Calculated properties

PBEsol gives RbCdAlBr6 [P312] (remark: without LO-TO splitting) a highest-frequency Γ mode without LO–TO splitting of 303 cm⁻¹. GFN1-xTB (tight binding) predicts that CoSi [No. 62] (remark: doubtful: it relaxed to a cell whose proportions differ from the given one's by over 8%; without LO-TO splitting) has a highest-frequency Γ mode without LO–TO splitting of 409 cm⁻¹. In the lab, CoSi (B20 cubic, P213) shows a highest zone-centre phonon of 423.4 cm⁻¹ (single crystal, 40 K, inelastic neutron scattering). rVV10 gives CdI2-type NiO2 (+1.6% uniaxial deformation along [1-100], cell otherwise fixed) (remark: doubtful: it relaxed to a cell whose proportions differ from the given one's by over 8%; without LO-TO splitting) a highest-frequency Γ mode without LO–TO splitting of 604 cm⁻¹. PET-OMat-S (machine-learned potential) predicts that Pb5GeSn4 [No. 119] (at 4 gigapascals) (remark: without LO-TO splitting) has a highest-frequency Γ mode without LO–TO splitting of 188 cm⁻¹. PBEsol gives AlGa2As3 [No. 119] (remark: without LO-TO splitting) a highest-frequency Γ mode without LO–TO splitting of 373 cm⁻¹. SevenNet-l3i5 (machine-learned potential) predicts that CrGe2 [No. 180] (at the lattice parameters of CrSi2) (remark: without LO-TO splitting) has a highest-frequency Γ mode without LO–TO splitting of 368 cm⁻¹. PET-OMat-S (machine-learned potential) gives ZnLa2Ca [No. 123] (biaxially strained by +1.6% in the (100) plane) (remark: without LO-TO splitting) a highest-frequency Γ mode without LO–TO splitting of 131 cm⁻¹. PBEsol predicts that ZnSrBaF6 [No. 44] (remark: without LO-TO splitting) has a highest-frequency Γ mode without LO–TO splitting of 383 cm⁻¹. PBEsol predicts that ilmenite-type TiZnO3 (biaxially strained by +2.4% in the (0001) plane) (remark: without LO-TO splitting) has a highest-frequency Γ mode without LO–TO splitting of 658 cm⁻¹. HSEsol predicts that BNbO4 [No. 82] (at the lattice parameters of BVO4) (remark: without LO-TO splitting) has a highest-frequency Γ mode without LO–TO splitting of 1095 cm⁻¹. PBEsol predicts that AlGaCdSeS2Te [No. 1] (remark: without LO-TO splitting) has a highest-frequency Γ mode without LO–TO splitting of 428 cm⁻¹. r²SCAN gives CaSrNI [No. 186] (remark: without LO-TO splitting) a highest-frequency Γ mode without LO–TO splitting of 445 cm⁻¹.